DFT results

* Zr$_3$MoRu$_2$Si$_3$ [Amm2], -1% axial strain in the [001] direction: r²SCAN E$_{strain}$ 1.530 meV atom⁻¹, uniaxial normal stress (compression negative) -2.803 GPa
* Ga$_3$Al$_2$P$_3$As$_2$ [R3m], in the In$_3$Al$_2$P$_3$As$_2$ lattice: HSE06 computed direct band gap 1.226 eV
* CoNi$_2$Cd [P4/mmm]: PBEsol formation energy from the elements 0.11 eV/atom
* TlVF$_8$ [Amm2]: PBEsol conduction-band effective mass 0.50 mₑ
* NiAgAl$_2$ [Fm$\bar{3}$m]: RPA@PBEsol (remark: doubtful: it includes the strain energy of another functional's geometry) formation energy from the elements -0.25 eV/atom
* hcp Fe [P63/mmc], +3.6% shear strain between [11-20] and [1-100]: PBEsol+DMFT maximum PM-phase persistent d-shell moment 0.301 Bohr magnetons, highest instantaneous on-site magnetic moment of the d electrons 1.853 Bohr magnetons, mass enhancement m*/m 1.533
* CaAgSe$_2$ [P4/mmm]: HSE06 computed band gap 0.00 eV
* SrZn$_4$Sn [F$\bar{4}$3m]: HSE06 average DOS within approximately ±0.2 eV of the Fermi level 0.429 states/eV per atom
* CdZn$_4$S$_2$Se$_3$ [Imm2]: HSE06 maximum first-shell bond length around selenium 2.624 Å
* InAl$_3$As$_2$P$_2$ [Pm], in the GaAl$_3$As$_2$P$_2$ lattice: LAK harmonic mean of the directional hole effective masses 0.336 mₑ
* Fe$_7$Sn [I4/mmm]: RPA@PBEsol (remark: doubtful: it includes the strain energy of another functional's geometry) formation energy from the elements -0.02 eV/atom
* Ba2AsVN4 [P4mm]: r²SCAN average DOS within approximately ±0.2 eV of the Fermi level 0.177 states/eV per atom
* RuO$_4$ [C2/c], under biaxial strain of +1% in the (001) plane: r²SCAN+D3(BJ) E$_{strain}$ -0.004 meV atom⁻¹, average in-plane stress (tensile positive) 0.316 GPa
* SnV3S5Te3 [P3m1]: HSE06+D3(BJ) maximum site-projected spin moment 1.426 Bohr magnetons
* MgCu2-type ZrW$_2$: SCAN volume per atom 18.2 A^3/atom [experimental value: volume = 18.51 Å³/atom (diffraction)]
* MnPt2Co3 [C2/m], +0.75% uniaxial strain along [010]: PET-OMat-S (machine-learned potential) E$_{strain}$ 0.441 meV atom⁻¹, uniaxial normal stress (compression negative) 1.457 GPa
* Pb$_2$FeNbO$_6$ [Fm$\bar{3}$m]: MS0 (remark: not the ground state; doubtful) formation energy from the elements -1.80 eV/atom
* Co2Pt7 [P-31m]: rMS-RPBEl net spin moment 0.64 Bohr magnetons per atom
* NiO [I4/mmm], ↑↑↓: LDA net spin moment 0.28 Bohr magnetons per atom
* Pd$_3$AuSn$_6$ [R$\bar{3}$m]: PET-OMat-S (machine-learned potential) single-crystal elastic constant C44 22.99 GPa, Poisson's ratio (Voigt–Reuss–Hill average) 0.401, longitudinal acoustic velocity (polycrystalline average) 3.339 km s⁻¹, polycrystalline transverse sound velocity 1.358 km s⁻¹, θ$_D$ from the mean sound velocity 161.1 K
* WCuAl [Imma]: r²SCAN (remark: doubtful: two programs disagree under PBEsol) average DOS within approximately ±0.2 eV of the Fermi level 0.297 states/eV per atom
* Pt$_3$AgIn$_2$ [P4/mmm]: PBEsol (remark: doubtful) lattice constant c 11.24 Å
* IrGa4Al [I4/mcm], -2.4% biaxial strain in the (001) plane: PBEsol average DOS within approximately ±0.4 eV of the Fermi level 0.373 states/eV per atom, E$_{strain}$ 9.782 meV atom⁻¹, average in-plane stress (tensile positive) -4.351 GPa
* NbS$_2$ [Fmm2]: r²SCAN+D3(BJ) average DOS within approximately ±0.2 eV of the Fermi level 0.892 states/eV per atom, average Fermi velocity 2.288 10⁵ m/s